DFT results

With DFT (PBEsol), we obtain for rock-salt LaSb ((001) biaxial strain, ε_∥ = +1.5%, ε_⊥ = 0) (remark: without LO-TO splitting) a highest-frequency Γ mode without LO–TO splitting of 133 cm⁻¹.

With DFT-LDA, we obtain for InGaO3 (R32) a ΔH_f of -1.93 eV per atom.

Calculations on rhombohedral yttrium scandium indium nitride (YScIn2N4) (R-3m) (R-3m atomic arrangement with 33% mixed pairs) with DFT-LDA (remark: doubtful: it includes the strain energy of another functional's geometry) yield a ΔH_f of -1.09 eV per atom.

With DFT (PBEsol), we obtain for tetragonal Ba-Ir-Ag-In compound BaIrAgIn2 (I4mm) a mean atomic volume of 24.4 Å³ per atom.

Calculations on tetragonal Ti-W-Al compound Ti3W2Al11 (P4mm) with PET-MAD-S 1.6 (machine-learned potential) yield a softest optical mode frequency at q = 0 (negative if unstable) of 67.88 cm⁻¹.

Calculations on O3-NaNiO2 (R-3m) with RPBE yield a calculated bandgap of 0.00 eV.

With DFT (PBE), we obtain for rhombohedral Mg2SnGeO6 (R3) a mean atomic volume of 10.9 Å³ per atom.

Calculations on 1T-HfS2 (P-3m1) (-3% biaxial strain in the (0001) plane) with MACE-MPA-0+D3(BJ) (machine-learned potential) (remark: without LO-TO splitting) yield a highest-frequency Γ mode without LO–TO splitting of 350 cm⁻¹. As measured, unstrained HfS2 (P-3m1) has a highest zone-centre phonon of 336 cm⁻¹ (single crystal, Raman scattering).

Calculations on SnPb2CGe2 (P3m1) with DFT (PBEsol) yield a mean atomic volume of 24.6 Å³ per atom.

With DFT (PBEsol), we obtain for WRe7 (Pmmm) (-1.5% uniaxial strain along [100]) an average DOS within approximately ±0.2 eV of the Fermi level of 0.811 states/eV per atom, an elastic strain energy of 4.984 meV atom⁻¹ and a uniaxial stress (tension positive) of -7.356 GPa.

Calculations on monoclinic tantalum niobium oxide (TaNbO5) (C2/m) (external pressure of 4 GPa) with DFT (r2SCAN) yield a longest O bond length in the first coordination shell of 2.161 Å and a dilatation ΔV/V of -1.719 %.

With DFT (PBEsol), we obtain for monoclinic cesium silver sulfide (CsAg3S2) (C2/m) a ΔH_f of -0.42 eV per atom.

With PET-OMat-S (machine-learned potential), we obtain for tetragonal barium iron niobium oxide (Ba2FeNbO6) (P4/mmm) (P4/mmm atomic arrangement with 33% mixed pairs) (remark: not the ground state) a mean atomic volume of 14.0 Å³ per atom.

With DFT (PBEsol), we obtain for triclinic Hf2SnSiO8 (P-1) ((010) biaxial strain, ε = -0.5%) an a-axis lattice constant of 4.668 Å, a cell length b of 5.524 Å, a unit cell dimension c of 5.514 Å, a density ρ of 7.938 g cm⁻³, an average nearest-neighbor distance of 1.903 Å and a shortest O–X distance (X in the first shell) of 1.801 Å.

With SevenNet-0 (machine-learned potential), we obtain for cubic Co-Cu compound CoCu (Pm-3m) (remark: without LO-TO splitting) a highest-frequency Γ mode without LO–TO splitting of 239 cm⁻¹.

With r2SCAN+D3(BJ), we obtain for trigonal Bi5SbSe2Te7 (P3m1) ((0001) biaxial strain, ε_∥ = +1%, ε_⊥ = 0) an average nearest-neighbor distance of 3.055 Å, a shortest Se–X distance (X in the first shell) of 2.904 Å and a longest Se bond length in the first coordination shell of 3.120 Å.

Calculations on TiMnGa2 (Cmmm) (+0.75% biaxial strain in the (001) plane) with SevenNet-l3i5 (machine-learned potential) yield an elastic strain energy of 0.552 meV atom⁻¹ and a mean in-plane stress σ_∥ (positive = tensile) of 0.793 GPa.

Calculations on orthorhombic In7NP3As3 (Imm2) with GFN1-xTB (tight binding) (remark: without LO-TO splitting) yield a highest-frequency Γ mode without LO–TO splitting of 374 cm⁻¹.

With DFT (PBEsol), we obtain for tetragonal titanium vanadium oxide (TiVO4) (I-4m2) ((110) biaxial strain, ε = +2%) a net magnetic moment μ of 0.16 μB/atom.

With PBEsol+D3(BJ), we obtain for Mg6ZnS7 (R-3m) a calculated lowest direct band-gap energy E_dir of 2.153 eV.

Calculations on orthorhombic ordered Si0.5Ge0.5 (Ama2) with DFT-LDA yield a mean atomic volume of 21.1 Å³ per atom.

Calculations on monoclinic Rh-Pt-Pd-Au compound RhPt2Pd2Au3 (P2/m) ((001) biaxial strain, ε = -1%) with DFT (PBE) yield an average DOS within approximately ±0.2 eV of the Fermi level of 1.252 states/eV per atom, an elastic strain energy of 2.865 meV atom⁻¹ and a mean in-plane stress σ_∥ (positive = tensile) of -2.770 GPa.

With DFT-LDA, we obtain for trigonal ordered Mg0.5Zn0.5O (P3m1) a calculated bandgap of 1.61 eV. In the lab, Mg0.5Zn0.5O (alloy) shows a band gap of 4.5 eV (film).

Calculations on RbAgSe (F-43m) with SCAN yield a m_e* of 0.13 mₑ.